Computed values

(Nb, F) co-doped WS2–30% MoS2 (10^19.5 cm⁻³ Nb, 10^18 cm⁻³ F) annealed at 550 °C after growth at 900 °C in 10^−4 bar of hydrogen at anion share 1 by VASP (PBEsol with hybrid band edges) (remark: hydrogen from H2 or its compound with the anion, whichever gives it the lower chemical potential; in holes, at the solubility limit) -> doping limit in cm⁻³ (log10) 16.17
Os(0001) surface under +1% strain at 25 °C and 10 Pa by our DFT code (PBE) -> lowest swap energy with the first subsurface layer 0.00 eV, energy barrier for O + H 1.61 eV, activation energy for OH + H 0.82 eV, log10 of the surface cleaning time in seconds 13.4
(110)-oriented B3 ZnO surface by RPBE -> adsorption energy of atomic oxygen at the GGA-RPBE level 3.55 eV
GeO2, doped with 10^15.5 cm⁻³ Al, grown at 700 °C with anion share 1 by VASP (PBEsol) -> 300 K Fermi level 0.246 eV, supersaturation Δμ -1.62 eV
(10-11)-oriented ordered Hf0.5Ti0.5 surface [P-6m2, No. 187] by r2SCAN+rVV10 -> E_surf 2.18 J m-2
CdGeS3 [Cc, No. 9] by r2SCAN meta-GGA -> magnetic moment 0.00 μB/atom
(10-10)-oriented C14 ZrOs2 surface by GGA-PBE -> E_surf 2.75 J m-2
Pt/Ir(111), 190 °C, 10000 Pa by RPBE -> lowest swap energy with the first subsurface layer 0.62 eV, energy barrier for O + H 0.84 eV, activation energy for OH + H 0.28 eV
CeRh2 [Fd-3m, No. 227] by GGA-PBE -> ΔHf -0.70 eV atom⁻¹
SnS2 [P42/nmc, No. 137] by r2SCAN+rVV10 -> magnetic moment 0.00 μB/atom
RbPb2Br5 [I4/mcm, No. 140] by r2SCAN+rVV10 -> average volume per atom 31.7 Å³ per atom; vs experiment: volume = 32.05 Å³/atom (diffraction)
La2PI2 [P-3m1] by vdW-DF3-opt2 -> ΔHf -1.62 eV atom⁻¹
(110)-oriented Ba3Ir4Sn4 surface [I-43m, No. 217] by r2SCAN+rVV10 -> vacuum work function 2.36 eV
(100)-oriented Sc2O2IBr surface [C2/m, No. 12] by HSE06, with the vacuum from r2SCAN+rVV10 -> ionization energy of the lowest-energy surface (HSE06) 6.98 eV, EA (HSE06) 3.22 eV
GdOBr [P4/nmm, No. 129] by r2SCAN+rVV10 -> ρ_calc 6.89 g cm⁻³, energy above the convex hull of competing phases -133 meV per atom, cohesive energy of the solid 6.09 eV atom⁻¹
niobium-doped WSe2 with a dopant concentration of 10^20.6 cm⁻³, grown at 1100 °C and anion share 0.7 by HSE06 with charged-cell correction -> acceptor depth 0.139 eV
PbAlF7 [Imma, No. 74] by r2SCAN meta-GGA -> average volume per atom 15.2 Å³ per atom
(311)-oriented HfZr2 surface [Cmcm, No. 63] by r2SCAN meta-GGA -> E_surf 1.81 J m-2
Sc2Mo3O12 [Pbcn] by r2SCAN meta-GGA -> ΔHf -2.68 eV atom⁻¹
hexagonal NiSe [P63/mmc], (11-20) surface by r2SCAN meta-GGA -> ionisation energy 5.51 eV
SnIBr [Pnma] by r2SCAN meta-GGA -> ΔHf -0.69 eV atom⁻¹
CsNaCO3 [C2221, No. 20] by HSE06 hybrid DFT -> computed minimum direct band gap 5.38 eV
Sr–O in GaN by VASP (HSE06 on PBE+U geometries) -> defect energy level relative to the valence band maximum 0.6195 eV, log₁₀ of the hole capture coefficient Cp -6.61 cm³/s, electron capture coefficient (radiative) 1.12 10⁻¹³ cm³/s
LiYTe2 [P3m1, No. 156], H interstitial by the study of a defect (r2SCAN+rVV10, against HSE06's band edges) -> ΔEf of the defect at midgap under optimal growth conditions for its formation 1.64 eV